Calculated properties

At the r²SCAN level, Ag5Eu4Sr [P4/mmm, no. 123] shows a bulk modulus B0 of 37 GPa. At the HSE level, Pb5SnS6 [P2/m] (at 1.5 GPa) shows a calculated minimum direct band gap of 0.389 eV. According to PET-OMat-S (machine-learned potential), PbCoIrMn [F-43m, no. 216] has an arithmetic mean of the Voigt and Reuss shear moduli of 47.10 GPa, a VRH-averaged elastic modulus E of 127.3 GPa, a C11 of 178.9 GPa, a C12 of 124.6 GPa, a C44 of 68.12 GPa and an isotropic Poisson ratio (VRH) of 0.351. At the OFR2 level, Ir7Zr [Fm-3m, no. 225] shows a density of electronic states g(E) within roughly 0.2 eV on either side of the Fermi level of 0.734 states/eV per atom. At the TASK level, PtCo6Ge4 [P3m1, no. 156] (-3% equibiaxial strain in (0001)) shows a density of electronic states g(E) within roughly 0.4 eV on either side of the Fermi level of 0.747 states/eV per atom, a spin polarization near the Fermi level of -55.21 % and a largest on-site spin moment of 1.922 μB. According to PET-MAD-S 1.6 (machine-learned potential), WIn6O12 [R-3, no. 148] (+1.5% equibiaxial strain in (11-20)) has an E(ε) − E(0) of 4.444 meV per atom and a mean in-plane stress σ∥ (positive = tensile) of 3.758 GPa. According to RPA@PBEsol, Nb3Ru [P4/mmm] (remark: doubtful: it includes the strain energy of another functional's geometry) has an E_f of -0.24 eV per atom. According to vdW-DF-cx, TlLa2NaTe4 [P2/m, no. 10] has a hole effective mass (harmonic mean over directions) of 0.324 mₑ. According to LDA, C3H3BrN2O3 [P2_1/m, no. 11] (under an applied pressure of 6 GPa) has a calculated minimum direct band gap of 2.638 eV. At the HSE level, Si2C3 [Imm2] shows a density of electronic states g(E) within roughly 0.2 eV on either side of the Fermi level of 0.082 states/eV per atom. According to r²SCAN, Na2CsSbSe4 [I-42m, no. 121] (under uniaxial strain of -0.8% in the [100] direction) has a hole effective mass (harmonic mean over directions) of 1.690 mₑ, an E(ε) − E(0) of 0.117 meV per atom and a uniaxial stress (+ tensile, − compressive) of -0.206 GPa. At the optB88-vdW level, SnZn7S7Se [P3m1] shows a calculated minimum direct band gap of 0.896 eV. According to SCAN, CoPt3Al12 [P4/mmm] (-2.25% biaxial strain in the (001) plane) has a calculated Eg of 0.00 eV. At the MACE-MPA-0 (machine-learned potential) level, AgNaSe [Cmme, no. 67] (remark: doubtful: it relaxed to a cell whose proportions differ from the given one's by over 8%) shows a bulk modulus B0 of 24 GPa. According to LDA (VWN), CoKCs2F6 [Fm-3m, no. 225] has a density of electronic states g(E) within roughly 0.2 eV on either side of the Fermi level of 0.828 states/eV per atom, a spin polarization near the Fermi level of -100 % and a largest on-site spin moment of 3.067 μB. At the GGA-PBEsol level, NaAgTa2N4 [P1] (remark: doubtful: it relaxed to a cell whose proportions differ from the given one's by over 8%) shows an E_f of -0.70 eV per atom. According to HSE, Cu2USi2 [P4/nmm, no. 129] has a density of electronic states g(E) within roughly 0.2 eV on either side of the Fermi level of 0.236 states/eV per atom, a spin polarization near the Fermi level of 24.65 % and a largest on-site spin moment of 2.013 μB. As measured, Cu2USi2 (I4/mmm) has an ordered moment of 2 μB (for U, neutron powder diffraction). According to r²SCAN, SnGe4Si7 [P3m1, no. 156] (-1.5% equibiaxial strain in (0001)) has an E(ε) − E(0) of 5.870 meV per atom and a mean in-plane stress σ∥ (positive = tensile) of -2.890 GPa. At the r²SCAN level, orthorhombic BeSiN2 [Pna21] (+0.75% biaxial strain in the (001) plane) shows a hole effective mass (harmonic mean over directions) of 0.742 mₑ, an E(ε) − E(0) of 1.579 meV per atom and a mean in-plane stress σ∥ (positive = tensile) of 4.390 GPa. At the r²SCAN level, Cs2Te3 [Cmc2_1, no. 36] (under uniaxial strain of -2% in the [100] direction) shows an average volume per atom of 46.7 A^3/atom. At the HSE level, CaGeS2O8 [R-3m, no. 166] shows a calculated minimum direct band gap of 5.275 eV. According to r²SCAN+rVV10, Pt7Ir2 [P-31m, no. 162] has an average volume per atom of 14.9 A^3/atom. According to r²SCAN, SnGa2ZnN4 [Pm, no. 6] has a hole effective mass (harmonic mean over directions) of 0.339 mₑ. At the r²SCAN level, C6H5NSe3 [P21/m] (at 1 GPa) shows a hole effective mass (harmonic mean over directions) of 1.817 mₑ. According to r²SCAN, Al3CuP2S2 [P-4m2, no. 115] has an average volume per atom of 19.4 A^3/atom. According to OFR2, BiLu2O2 [I4/mmm, no. 139] (under an applied pressure of 2.5 GPa) has a calculated Eg of 0.00 eV. Experiment gives BiLu2O2 (ThCr2Si2 type, I4/mmm) at ambient pressure a band gap of 0 eV (a metal, no gap). At the G0W0+BSE level, GeCO4 [I-4] shows an extinction coefficient at 193 nm of 0.000. At the r²SCAN level, In2Ge [Fm-3m] shows a lowest zone-centre optic mode frequency (negative when imaginary) of 96.95 cm^-1. According to DD-r²SCANH, NaB6C [Amm2, no. 38] (under biaxial strain of +3% in the (001) plane, other dimensions fixed) has a calculated minimum direct band gap of 2.529 eV. According to PBEsol+DMFT, Al2PtCo3Ir2 [Pmmm, no. 47] has a largest long-lived d-shell local moment in the paramagnetic state of 0.744 μB, a maximum instantaneous local moment of a d shell of 1.609 μB and a quasiparticle mass enhancement of 1.806. At the PET-OMat-S (machine-learned potential) level, RuAl5Cu2 [P-6m2] (remark: without LO-TO splitting) shows a highest-frequency Γ mode without LO–TO splitting of 297 cm^-1. According to SevenNet-l3i5 (machine-learned potential), In2Ni4Au3 [C2/m, no. 12] has a bulk modulus B0 of 150 GPa.